{"compound": "LaMnF6", "space_group": "#132", "method": "PBE+U", "magnetic moment per atom [μ_B/atom]": 0.50}
{"compound": "1T-tin(IV) selenide", "system": "biaxially strained by -1% in the (0001) plane", "method": "PET-OMat-S+D3(BJ) (machine-learned potential)", "remark": "without LO-TO splitting", "maximum zone-center phonon frequency (no LO-TO splitting) [cm-1]": 251}
{"compound": "6H-carborundum", "system": "starting from P63mc structure 2", "experimental value": "formation enthalpy -65.2 kJ/mol (6H, 298 K)", "method": "DFT-PBEsol", "E_form [eV/atom]": -0.27}
{"compound": "YTaO4 (yttrium orthotantalate)", "space_group": "#115", "method": "DFT-r2SCAN", "remark": "doubtful", "electron effective mass m* [m0]": 0.74}
{"compound": "delta-MoN", "space_group": "P63mc", "experimental value": "MoN (phase not stated): formation enthalpy -70 kJ/mol", "method": "DFT-PBE", "E_form [eV/atom]": -0.63}
{"compound": "MgZn7S6Se2", "space_group": "#156", "method": "DFT-r2SCAN", "electron effective mass m* [m0]": 0.19}
{"compound": "hcp elemental silver", "space_group": "#194", "system": "biaxially strained by -3.6% in the (0001) plane", "experimental value": "unstrained Ag (Fm-3m): density 10.5 g/cm³ (bulk); unstrained Ag (P63/mmc): a = 2.93, c = 4.79 Å (diffraction)", "method": "DFT-PBE", "cell parameter a [Å]": 2.825, "c-axis lattice parameter [Å]": 4.942, "density [g/cc]": 10.49, "⟨d_NN⟩ [Å]": 2.825, "d_min(Ag–first shell) [Å]": 2.825, "longest Ag bond length in the first coordination shell [Å]": 2.961}
{"compound": "LiCl", "space_group": "Pm-3m", "method": "DFT-r2SCAN", "relative energy (rocksalt phase = 0) [meV atom⁻¹]": 304.2}
{"compound": "YSc3InN5", "space_group": "R3m", "method": "PET-OMat-S (machine-learned potential)", "lowest q = 0 optical phonon frequency ν_opt (minus sign if imaginary) [cm-1]": 88.45}
{"compound": "half-Heusler HfNiSi", "system": "+0.75% [001] uniaxial strain", "method": "DFT-PBE", "calculated minimum direct band gap [eV]": 1.124}
{"compound": "ZrWSi2", "space_group": "#47", "system": "at a pressure of 9 GPa", "method": "PET-OMat-S (machine-learned potential)", "cell volume per atom [Å^3/atom]": 15.4}
{"compound": "ordered Cd0.5Zn0.5Te", "space_group": "#160", "system": "biaxially strained by +2% in the (0001) plane", "method": "DFT (LDA)", "remark": "without LO-TO splitting", "maximum zone-center phonon frequency (no LO-TO splitting) [cm-1]": 183}
{"compound": "Li2TaNbO6", "space_group": "#148", "system": "-3.6% axial strain along [0001] at fixed cross-section", "method": "DFT-PBEsol", "calculated minimum direct band gap [eV]": 2.946}
{"compound": "Ga2Al2PAs3", "space_group": "#8", "system": "+2% [100] uniaxial strain", "method": "DFT-PBEsol", "cell volume per atom [Å^3/atom]": 22.4}
{"compound": "LiH2OCl", "space_group": "#63", "system": "biaxially strained by -0.75% in the (100) plane", "method": "DFT-r2SCAN", "calculated minimum direct band gap [eV]": 6.202}
{"compound": "HfZrCN", "space_group": "#160", "system": "biaxially strained by +2% in the (0001) plane", "method": "DFT-PBE", "cell parameter a [Å]": 3.335, "c-axis lattice parameter [Å]": 15.85, "density [g/cc]": 9.651, "⟨d_NN⟩ [Å]": 2.323, "d_min(Hf–first shell) [Å]": 2.313, "longest Hf bond length in the first coordination shell [Å]": 2.326}